Computed values

## Cu4Ti3Al (Im-3m)
DFT (PBEsol) results
computed VBM–CBM gap: 0.0 eV

## Zn7HgS8 (P3m1)
HSE06@PBE results
computed VBM–CBM gap: 2.6 eV

## MgPbS2 (Pmmn), +2% uniaxial strain along [100]
GW (G0W0 from PBE) results
computed VBM–CBM gap: 1.8 eV

## cubic WO3, +1.6% strain applied along the [001] axis
PBE0@PBE results
computed VBM–CBM gap: 2.8 eV
experiment: unstrained WO3 (phase not stated): band gap 2.7 eV (indirect, approximate)

## Al4PAsSb2 (P1)
DFT (PBE) results
computed VBM–CBM gap: 0.7 eV

## NaNbO3 (R3c), -1.5% uniaxial strain along [0001]
HSE06@PBE results
computed VBM–CBM gap: 4.6 eV
experiment: unstrained NaNbO3 (Pbcm): band gap 3.78 eV (295 K, spectroscopic ellipsometry)

## Y3GaN4 (P3m1), at a pressure of 8 GPa
DFT (PBE) results
computed VBM–CBM gap: 0.9 eV

## In2PSb (Cm)
DFT (PBE) results
computed VBM–CBM gap: 0.0 eV

## InAl3O6 (R32)
TASK results
computed VBM–CBM gap: 5.6 eV

## Ca2ZrTiO6 (P4/mmm)
DFT-LDA results
computed VBM–CBM gap: 1.5 eV

## YFeO3 (Pm-3m)
r2SCAN meta-GGA results
computed VBM–CBM gap: 0.0 eV
experiment: YFeO3 (Pnma): band gap 2.58 eV

## paraelectric LiNbO3 (R-3c)
DFT (PBE) results
computed VBM–CBM gap: 2.5 eV
experiment: LiNbO3 (trigonal, R3c): band gap 4.2 eV (single crystal)

## 3C-SiC (F-43m), +3% biaxial strain in the (110) plane
PBEsol+D3(BJ) results
computed VBM–CBM gap: 1.0 eV
experiment: unstrained SiC (β (cubic, diamond-type), F-43m): band gap 2.2 eV

## HfSn2SiO8 (Cmmm), (001)-plane biaxial strain: +3%, cell clamped out of plane
HSE06@PBE results
computed VBM–CBM gap: 3.5 eV

## ZnGeN2 (P2_1/c)
HSE06@PBE results
computed VBM–CBM gap: 2.9 eV
experiment: ZnGeN2 (Pna21): band gap 3.4 eV (vapor-liquid-solid grown, photoluminescence)

## AgCrSeTe (R3m), (0001)-plane biaxial strain: +3%, cell clamped out of plane
DFT (PBE) results
remark: doubtful: so small a gap may close between the k-points
computed VBM–CBM gap: 0.1 eV